Calculations on Co$_2$Ni$_{13}$ (#2) with DFT (r2SCAN) yield a bulk elastic modulus of 220 GPa.

Calculations on Na$_4$SiO$_4$ (#114) with DFT (r2SCAN) yield a bulk elastic modulus of 44 GPa.

Calculations on Li$_2$Sr$_3$CaY$_2$Mg$_{10}$N$_{12}$ (#156) with DFT (r2SCAN) yield a bulk elastic modulus of 112 GPa.

Calculations on Cs2Ir5O10 (C2/m) with DFT (r2SCAN) yield a bulk elastic modulus of 136 GPa.

With DFT (r2SCAN), we obtain for kesterite Cu$_2$ZnSnS$_4$ a bulk elastic modulus of 77 GPa. As measured, Cu2ZnSnS4 (I-4) has a bulk modulus of 74 GPa (ordered kesterite, 300 K, high-pressure powder XRD).

With DFT (r2SCAN), we obtain for Sr4Co3O10 (P21/c) a bulk elastic modulus of 115 GPa.

Calculations on Au (#213) with DFT (r2SCAN) yield a bulk elastic modulus of 136 GPa. When Au (fcc, Fm-3m) is measured, the bulk modulus is 167 GPa (298 K).

Calculations on KMnS2 (Pnma) with DFT (r2SCAN) yield a bulk elastic modulus of 33 GPa.

With DFT (r2SCAN), we obtain for Ni$_4$GeAs (#62) a bulk elastic modulus of 163 GPa.

Calculations on MnFe$_2$Si$_3$ (#65) with DFT (r2SCAN) yield a bulk elastic modulus of 261 GPa.

Calculations on KZr$_2$O$_2$N (#164) with DFT (r2SCAN) yield a bulk elastic modulus of 145 GPa.

Calculations on CsTa3SnSb2 (C2/m) with r2SCAN+rVV10 yield a bulk elastic modulus of 49 GPa.

Calculations on Ba$_2$Zr$_2$Al$_7$Bi (#164) with DFT-PBEsol yield a bulk elastic modulus of 43 GPa.

Calculations on Re$_{23}$OsAl$_{24}$Si$_{24}$ (#38) with DFT (r2SCAN) yield a bulk elastic modulus of 224 GPa.

With DFT (r2SCAN), we obtain for Mn$_3$FeCo$_4$ (#123) a bulk elastic modulus of 205 GPa.

Calculations on Li$_{17}$MnHfTa$_{17}$O$_{36}$ (#8) with DFT (r2SCAN) yield a bulk elastic modulus of 177 GPa.